DFT results

PET-OMat-S (machine-learned potential) predicts that Ir2P [Fm-3m] (remark: without LO-TO splitting) has a maximum zone-center phonon frequency (no LO-TO splitting) of 303 cm⁻¹.
Measurements on Ag2O (Pn-3m) find a highest zone-centre phonon of 540 cm⁻¹ (powder, 300 K, far-infrared absorption). MACE-MPA-0+D3(BJ) (machine-learned potential) gives cubic Ag2O [Pn-3m] (remark: without LO-TO splitting) a maximum zone-center phonon frequency (no LO-TO splitting) of 518 cm⁻¹.
PET-OMAD-S (machine-learned potential) gives MoRe [P3m1] (remark: without LO-TO splitting) a maximum zone-center phonon frequency (no LO-TO splitting) of 233 cm⁻¹.
r²SCAN predicts that LiAuTe [Fddd] (remark: without LO-TO splitting) has a maximum zone-center phonon frequency (no LO-TO splitting) of 299 cm⁻¹.
GGA-PBE gives SrAuSi3 (strontium gold silicide) [I4mm] (remark: without LO-TO splitting) a maximum zone-center phonon frequency (no LO-TO splitting) of 340 cm⁻¹.
GGA-PBEsol gives intermetallic WRe [Cmmm] (+2% biaxial strain in (100), no Poisson relaxation) (remark: doubtful: differences from other cells or methods may come from unequal k-meshes, smearings or other settings; without LO-TO splitting) a maximum zone-center phonon frequency (no LO-TO splitting) of 181 cm⁻¹.
GGA-PBE predicts that RbNaTiF6 (rubidium sodium titanium fluoride) [F-43m] (remark: without LO-TO splitting) has a maximum zone-center phonon frequency (no LO-TO splitting) of 578 cm⁻¹.
GGA-PBE gives intermetallic RuCoAl2 [P4/mmm] (remark: without LO-TO splitting) a maximum zone-center phonon frequency (no LO-TO splitting) of 371 cm⁻¹.
GGA-PBE gives AgAlSSe [R3m] (-1.5% biaxial strain in the (0001) plane) (remark: without LO-TO splitting) a maximum zone-center phonon frequency (no LO-TO splitting) of 517 cm⁻¹.
GGA-PBEsol predicts that ordered PbZr0.5Ti0.5O3 [Pmm2] (remark: without LO-TO splitting) has a maximum zone-center phonon frequency (no LO-TO splitting) of 714 cm⁻¹.
PET-OMat-S (machine-learned potential) gives L12 TiZn3 [Pm-3m] (remark: without LO-TO splitting) a maximum zone-center phonon frequency (no LO-TO splitting) of 251 cm⁻¹.
optB88-vdW predicts that RbCdSb [P4/nmm] (+2.4% biaxial strain in the (001) plane) (remark: without LO-TO splitting) has a maximum zone-center phonon frequency (no LO-TO splitting) of 129 cm⁻¹.
GGA-PBE gives ordered Sn0.375Si0.125Ge0.5 [P3m1] (-0.5% isotropic strain within the (11-20) plane) (remark: without LO-TO splitting) a maximum zone-center phonon frequency (no LO-TO splitting) of 348 cm⁻¹.
SevenNet-0 (machine-learned potential) predicts that intermetallic RhPtAl2 [P4/mmm] (remark: doubtful: it relaxed to a cell whose proportions differ from the given one's by over 8%; without LO-TO splitting) has a maximum zone-center phonon frequency (no LO-TO splitting) of 394 cm⁻¹.
SevenNet-0 (machine-learned potential) predicts that ordered Sn0.4Si0.6 [Cm] (+1% isotropic strain within the (001) plane) (remark: without LO-TO splitting) has a maximum zone-center phonon frequency (no LO-TO splitting) of 432 cm⁻¹.
In experiments on PbI2 (P-3m1), the highest zone-centre phonon is 93.97 cm⁻¹ (film, Raman spectroscopy). PBE+D3(BJ) predicts that 2H-lead diiodide (-2.4% isotropic strain within the (0001) plane) (remark: without LO-TO splitting) has a maximum zone-center phonon frequency (no LO-TO splitting) of 118 cm⁻¹.
GGA-PBE gives FeTeSe [Pmn21] (remark: without LO-TO splitting) a maximum zone-center phonon frequency (no LO-TO splitting) of 277 cm⁻¹.
SevenNet-0 (machine-learned potential) gives Ag2ZnGeS4 [I-42m] (remark: without LO-TO splitting) a maximum zone-center phonon frequency (no LO-TO splitting) of 326 cm⁻¹.
PBE+D3(BJ) gives SrPbPI [Pmm2] (remark: without LO-TO splitting) a maximum zone-center phonon frequency (no LO-TO splitting) of 276 cm⁻¹.
Measurements on LiI (Fm-3m) find a highest zone-centre phonon of 144 cm⁻¹ (film, far-infrared transmission). GGA-PBEsol predicts that hexagonal lithium iodide (-2.25% biaxial strain in (0001), no Poisson relaxation) (remark: without LO-TO splitting) has a maximum zone-center phonon frequency (no LO-TO splitting) of 332 cm⁻¹.
r²SCAN gives InCu7O4 (indium copper oxide) [C2/m] (-3% isotropic strain within the (001) plane) (remark: without LO-TO splitting) a maximum zone-center phonon frequency (no LO-TO splitting) of 669 cm⁻¹.
GGA-PBEsol predicts that Cs2AgAlH6 (cesium silver aluminum hydride) [Fm-3m] (remark: without LO-TO splitting) has a maximum zone-center phonon frequency (no LO-TO splitting) of 1164 cm⁻¹.
SevenNet-l3i5 (machine-learned potential) gives CdZnSe2 [R3m] (+4.5% biaxial strain in the (0001) plane, other dimensions held) (remark: without LO-TO splitting) a maximum zone-center phonon frequency (no LO-TO splitting) of 178 cm⁻¹.
PET-MAD-S 1.6 (machine-learned potential) predicts that MgY2GeS6 [P-6m2] (remark: without LO-TO splitting) has a maximum zone-center phonon frequency (no LO-TO splitting) of 371 cm⁻¹.
PET-OMat-S (machine-learned potential) predicts that TaRuRhCo [Pmmm] (remark: without LO-TO splitting) has a maximum zone-center phonon frequency (no LO-TO splitting) of 221 cm⁻¹.
DFT-LDA gives AlBNAs [P-6m2] (remark: without LO-TO splitting) a maximum zone-center phonon frequency (no LO-TO splitting) of 959 cm⁻¹.
GGA-PBE gives hcp gold (remark: without LO-TO splitting) a maximum zone-center phonon frequency (no LO-TO splitting) of 130 cm⁻¹.
PET-OMAD-S (machine-learned potential) gives CSi3 [R3m] (remark: without LO-TO splitting) a maximum zone-center phonon frequency (no LO-TO splitting) of 723 cm⁻¹.
DFT-LDA gives palladium monogermanide (PdGe) [P63/mmc] (remark: without LO-TO splitting) a maximum zone-center phonon frequency (no LO-TO splitting) of 249 cm⁻¹.
DFT-LDA gives rock-salt lanthanum monosulphide (remark: without LO-TO splitting) a maximum zone-center phonon frequency (no LO-TO splitting) of 273 cm⁻¹.
PET-OMat-S+D3(BJ) (machine-learned potential) gives NaNdS2 [R-3m] (+0.5% biaxial strain in the (0001) plane) (remark: without LO-TO splitting) a maximum zone-center phonon frequency (no LO-TO splitting) of 262 cm⁻¹.
GGA-PBE predicts that rubidium niobate (RbNbO3) [P4mm] (remark: without LO-TO splitting) has a maximum zone-center phonon frequency (no LO-TO splitting) of 838 cm⁻¹.